Calculated properties

According to DFT (LDA), trigonal Zn<sub>2</sub>BaAs<sub>2</sub> [P-3m1] (-1% biaxial strain parallel to (0001)) has a volume of 23 Å³ per atom. Measurements on unstrained Zn2BaAs2 (Pnma) find a volume of 23.19 Å³/atom (diffraction).
According to DFT (r2SCAN), Mg2LaTaO6 [R3] has a volume of 12 Å³ per atom.
According to DFT-PBEsol, orthorhombic CuPtF<sub>4</sub> [Immm] (ε_[100] = +3%, uniaxial) has a volume of 13 Å³ per atom.
At the DFT-PBEsol level, rhombohedral SnMg<sub>6</sub>SSe<sub>6</sub> [R3m] shows a volume of 21 Å³ per atom.
At the PET-OMAD-S (machine-learned potential) level, orthorhombic zinc germanium arsenide (ZnGeAs<sub>2</sub>) [Aem2] shows a volume of 23 Å³ per atom. Experiment gives ZnGeAs2 (I-42d) a volume of 22.40 Å³/atom (diffraction).
At the DFT (r2SCAN) level, Ru9Co [P-6m2] shows a volume of 13 Å³ per atom.
At the rVV10 level, C6H2Ga2Cl2O4 [P-1] (+1.6% uniaxial strain along [100]) shows a volume of 13 Å³ per atom.
According to DFT-PBEsol, D022 NbPd3 [I4/mmm] (-1.5% biaxial strain in the (110) plane) has a volume of 15 Å³ per atom. As measured, unstrained NbPd3 (I4/mmm) has a volume of 14.90 Å³/atom (diffraction).